Fe2Pt3 (space group Fdd2), neutral Pt vacancy (site 2 of 2), 30-atom host supercell, Pt-rich regime by r²SCAN -> ΔE_f 1.56 eV
LaAg4Al2 (space group I4/mmm), (100) surface, 10.4 Å film by PBEsol (remark: doubtful) -> density of states N(E) averaged over approximately E_F ± 0.2 eV 0.526 states/eV per atom
Ti6Ru7Al16 (space group Fm-3m), neutral Ti vacancy, 29-atom supercell by r²SCAN -> density of states N(E) averaged over approximately E_F ± 0.4 eV 0.546 states/eV per atom
In3Ga3As2Sb4 (space group P3m1) by r²SCAN -> cell parameter a 4.367 angstrom, lattice constant c 21.70 angstrom
Pd3Cd (space group P6_3/mmc) by optB86b-vdW -> ΔH_f -0.24 eV per atom
Sr2Au5Al5 (space group Pmmm), substitutional Ag on the Au site (next to 6 Al), 1 out of 10 by r²SCAN -> substitution energy E_sub 0.74 eV
Ta4Pt4AlIn3 (space group P-43m) by LDA (remark: doubtful: it includes the strain energy of another functional's geometry) -> TaPtAl–TaPtIn mixing energy (F-43m endmembers as reference) -0.033 meV per atom
chalcopyrite silver aluminum sulfide, substitutional Rh on the Ag site, 1 out of 10 by r²SCAN (remark: doubtful: the run may have ended in a false, metastable or unconverged electronic or spin state) -> calculated largest energy gap near the Fermi level 0.732 eV, calculated highest occupied to lowest unoccupied eigenvalue gap 0.000 eV; vs experiment: undoped AgAlS2 (I-42d): band gap 3.13 eV (single crystal, room-temperature gap)
Ba2Ti5O9 (space group P4/mmm), neutral interstitial H atom, 32-atom supercell by PBEsol+DMFT -> maximum long-time d-shell magnetic moment in the paramagnetic phase 0.219 μ_B, largest instantaneous d-electron local moment 1.442 μ_B
TaPt2Ni (space group Pmmn), substitutional Nb on the Ta site, 1 out of 8 by r2SCAN+SOC (remark: doubtful: it includes the strain energy of another functional's geometry) -> substitution energy E_sub 0.20 eV
TiPSe, (001)-oriented film, thickness ≈ 12 Å, indices referred to the ordered cell, S substituted for the outermost Se by LDA (VWN) -> density of states N(E) averaged over approximately E_F ± 0.2 eV 0.466 states/eV per atom
orthorhombic TiNiSi (space group Pnma), neutral Ti vacancy, 24-atom cell, chemical potentials of the pure elements by SOGGA (remark: doubtful: it includes the strain energy of another functional's geometry) -> ΔE_f 4.13 eV
Pt3Bi2Se2 (space group I213), P substituting for Se, 1 in 8 by PBEsol -> density of states N(E) averaged over approximately E_F ± 0.4 eV 0.309 states/eV per atom
Nd2Ni2Al (space group Immm) by PBEsol -> mean atomic volume 18.7 Å³/atom
Hf2TaNb3N6 (space group P3m1) by r²SCAN -> cell parameter a 3.018 angstrom, lattice constant c 16.64 angstrom
(11-20)-oriented Ca3STe2 surface (space group P-3m1), slab thickness = 8.6 Å by PBEsol -> ionization energy 4.47 eV
Cu7Al3 (space group C2/m) by EAM (force field) -> bulk modulus B 152 GPa
corundum-type titanium(III) oxide by r²SCAN -> density of states N(E) averaged over approximately E_F ± 0.4 eV 0.536 states/eV per atom
Pt2AgS4 (space group I4_1/amd), substitutional Cl on the S site, 1 out of 16 by v2-sregTM -> density of states N(E) averaged over approximately E_F ± 0.4 eV 0.269 states/eV per atom
Hf3Zr2CN4 (space group R3m), neutral Hf vacancy (site 2 of 3), 30-atom cell, from the pure elements by PBEsol -> ΔE_f 5.36 eV
Ba3SiCl2 (space group Immm), substitutional Se on the Cl site, 1 out of 10 by HSE06 (remark: doubtful: it includes the strain energy of another functional's geometry) -> substitution energy E_sub 0.21 eV
MoPt2Cu (space group P4/mmm), substitutional Re on the Mo site, 1 out of 8 by OFR2 (remark: doubtful: it includes the strain energy of another functional's geometry) -> substitution energy E_sub 0.41 eV
YFeF6 (space group C2/m), sheet, 1 layer by HSE06 -> calculated band gap 5.27 eV
LaAuSTe (space group Pbcm) by r²SCAN -> cell parameter a 6.549 angstrom, cell parameter along the b axis 7.748 angstrom, lattice constant c 8.097 angstrom